First-principles data

Al2YGe2 (#164) by r2SCAN => volume per atom 20.7 A^3/atom [measured: volume 20.52 Å³/atom (diffraction)]
Cu7Si3 (#229) by r2SCAN => volume per atom 13.3 A^3/atom
TaPbS2 (#187) by rev-vdW-DF2 => total magnetic moment per atom 0.00 μB/atom
ZrCu2Tl2Se4 (#12) by HSE06 => calculated band gap Eg 0.77 eV
ordered SrMg0.75Hg0.25 (#229) by r2SCAN => width of the hyperbolic energy window 0.00 eV, CIELAB chroma C*ab 5, L* colour parameter 83, redness (a*) -5, CIE 1976 colour parameter b* 1, minimum ħω_p over polarizations 4.25 eV
ThZnN2 (#36) by HSE06 => calculated band gap Eg 2.26 eV
NiAs-type beryllium telluride (#194) by r2SCAN => elastic shear modulus 15 GPa, elastic modulus (E) 41 GPa
TiP (titanium monophosphide) (#194) by r2SCAN => E_compound − E_competing phases 47 meV atom⁻¹, density of states at the Fermi level 0.74 per eV per atom
Sr2GeSe4 (Ama2) by r2SCAN+rVV10 => total magnetic moment per atom 0.00 μB/atom
As2Te2S (#14) by r2SCAN+rVV10 => volume per atom 28.2 A^3/atom
CrInBr3 (#15) by r2SCAN+rVV10 => maximum on-site magnetic moment 3.48 μ_B, saturation magnetization 0.00 T, ferromagnetic stabilization energy relative to the lowest competing magnetic order -34 meV per magnetic atom
PdGa (P213) by a learned potential, Reuss's bound at 300 K, on a structure that the potential relaxed and DFT didn't => Reuss-averaged bulk modulus BR at 300 K (ML potential) 144.1 GPa
CdAu5 (#151), non-spin-polarized by r2SCAN => formation enthalpy -0.10 eV/atom
Pa3NaO8 (#221) by r2SCAN+rVV10 => formation enthalpy -3.74 eV/atom
CoBaLiH6 (#8) by r2SCAN => calculated band gap Eg 2.42 eV
Ca3SnF4 (P4/mmm) by r2SCAN+rVV10 => formation enthalpy -3.38 eV/atom
LiGe2 (#63) by r2SCAN => volume per atom 17.1 A^3/atom
CoFe3LaP12 (#148) by r2SCAN => total magnetic moment per atom 0.00 μB/atom
TaCoSr2O6 (#225) by r2SCAN+U => density 7.23 g/cm3, E_compound − E_competing phases -21 meV atom⁻¹
Sn3HfBa4O12 (#229) by r2SCAN => electron effective mass m* 0.32 m_0
Y2Mg2Ru (I4/mmm) by r2SCAN+rVV10 => density 4.60 g/cm3, E_compound − E_competing phases -8 meV atom⁻¹, crystal binding energy relative to isolated atoms 4.04 eV/atom, density of states at the Fermi level 0.48 per eV per atom
BaYTe2 (P63/mmc) by r2SCAN => total magnetic moment per atom 0.00 μB/atom
RhMg2As (#216) by PBEsol => volume per atom 15.9 A^3/atom
Rb2UO4 (rubidium uranate) (#139) by r2SCAN (remark: without LO-TO splitting) => highest optical phonon frequency at Γ 674 cm^-1
RhF3 (R-3c) by r2SCAN => density 5.65 g/cm3, E_compound − E_competing phases -272 meV atom⁻¹
Nb2TaO3 (#131) by r2SCAN => total magnetic moment per atom 0.00 μB/atom
OsCaH8 (#89) by r2SCAN => calculated band gap Eg 1.87 eV
W3O12B2 (#8) by r2SCAN => volume per atom 13.8 A^3/atom
AlAsO4 (aluminium arsenate) (#152) by r2SCAN+rVV10 => formation enthalpy -2.21 eV/atom [measured: formation enthalpy -1431.1 kJ/mol (298.15 K)]
Zr2SiSb3 (#115) by r2SCAN => formation enthalpy -0.63 eV/atom
ScCsTe2 (#194) by r2SCAN+rVV10 => volume per atom 35.4 A^3/atom
Sn3GaAu4Sb (#160) by PBEsol => calculated band gap Eg 0.00 eV